Simulation summary

1. tetragonal PbTiO3 (P4mm), +0.8% uniaxial strain along [110]: PET-OMat-S (machine-learned potential) (remark: doubtful: it relaxed to a cell whose proportions differ from the given one's by over 8%) volume per atom 14.0 A^3/atom; vs measured: unstrained PbTiO3 (P4mm): volume 12.63 Å³/atom (diffraction)